| formula | space group | case | functional | remark | result | experimental value |
|---|---|---|---|---|---|---|
| HfMoCo2Si2 | Pmn21 | - | PBE | - | energy of formation -0.7 eV per atom | - |
| WMoSi2 | P-3m1 | (10-10) surface, 8.1 Å film | PBEsol | - | work function 4.7 eV | - |
| Co3Ni2 (001) | C2/m | thickness t = 7.7 Å | r2SCAN | - | density of states within about 0.2 eV of the Fermi level 1.005 states/eV per atom; spin polarisation near the Fermi level -73.11 %; largest spin moment on one atom 1.979 μB | - |
| GaAlN2 | P3m1 | neutral Ga vacancy (VGa), 36-atom supercell | PBE | doubtful | net spin moment of the cell 3 μB | - |
| CoPd (001) | C2/m | thickness t = 13.1 Å | PBEsol | - | density of states within about 0.2 eV of the Fermi level 1.208 states/eV per atom; spin polarisation near the Fermi level -78.82 %; largest spin moment on one atom 2.040 μB | - |
| β-InSe | P63/mmc | As substituting for Se, 1 in 16 | PBE+D3(BJ) | - | lattice constant a 4.057 Å; lattice constant c 16.58 Å; mean distance from the doped site to its 3 nearest neighbours 2.601 Å; change in volume per atom -0.408 % | - |
| orthorhombic copper diselenide (100) | - | thickness t = 10.0 Å | r²SCAN+rVV10 | - | density of states within about 0.2 eV of the Fermi level 0.560 states/eV per atom | - |
| SnSSe | P63mc | - | HSE06@PBE | - | theoretical smallest direct gap 1.764 eV | - |
| IrWO5 (010) | Amm2 | thickness t = 7.8 Å | PET-OMat-S (machine-learned potential) | - | surface energy 0.6 J/m² | - |
| Cd5MgS5Se (10-10) | P31m | thickness t = 18.6 Å | CHGNet 0.3.0 (machine-learned potential) | - | surface energy 0.2 J/m² | - |
| Si7C | P-4m2 | neutral Si vacancy (VSi) (site 3 of 4), carbon-rich, 32 atoms/cell | PBEsol | doubtful | defect formation energy 2.4 eV | - |
| wurtzite cadmium telluride (10-10) | - | thickness t = 15.7 Å | HSE06@PBE | - | theoretical band gap 1.9 eV | CdTe (P63mc): band gap = 1.47 eV (film, UV-Vis absorption) |